Simulation summary

formula & space group & system & method & result & measured \\
\hline
MoReS2Se2 & P3m1 & - & optB86b-vdW & DOS near E$_F$ (about ±0.2 eV) 0.483 states/eV per atom & - \\
tetragonal CdSnO$_2$ & P4/mmm, #123 & - & GGA-PBEsol & DOS near E$_F$ (about ±0.2 eV) 0.132 states/eV per atom & - \\
tetragonal RuNiGaAl & P4mm, #99 & -3% biaxial strain in the (001) plane, other dimensions held & r²SCAN & DOS near E$_F$ (about ±0.2 eV) 0.321 states/eV per atom; Fermi velocity averaged over the Fermi surface 5.682 10⁵ m/s & - \\
orthorhombic LaYTe$_6$ & Amm2, #38 & +0.5% biaxial strain in the (001) plane & LDA & DOS near E$_F$ (about ±0.2 eV) 0.288 states/eV per atom; E$_{strain}$ 0.844 meV per atom; average in-plane stress (σ$_{xx}$ + σ$_{yy}$)/2 (tensile > 0) 0.752 GPa & - \\
hexagonal NaBa$_3$N & P6$_3$/mmc, #194 & -1% biaxial strain in the (10-10) plane & GGA-PBEsol & DOS near E$_F$ (about ±0.2 eV) 0.758 states/eV per atom; E$_{strain}$ 0.776 meV per atom; average in-plane stress (σ$_{xx}$ + σ$_{yy}$)/2 (tensile > 0) -0.277 GPa & - \\
orthorhombic Nb$_2$Mo$_5$ & Fmmm, #69 & - & GGA-PBEsol & DOS near E$_F$ (about ±0.2 eV) 0.533 states/eV per atom & - \\
monoclinic AgAl & Pm, #6 & +3% biaxial strain in the (001) plane, other dimensions held & LDA & DOS near E$_F$ (about ±0.2 eV) 0.300 states/eV per atom & - \\
Nd2CuO4 & I4/mmm & - & LDA & DOS near E$_F$ (about ±0.2 eV) 2.704 states/eV per atom; spin polarization ratio near the Fermi energy 97.30 %; highest spin moment of any atom 2.840 Bohr magnetons & ordered moment 1.3 μB (for Nd, roughly, at 0.4 K, by neutron scattering, on a single crystal) \\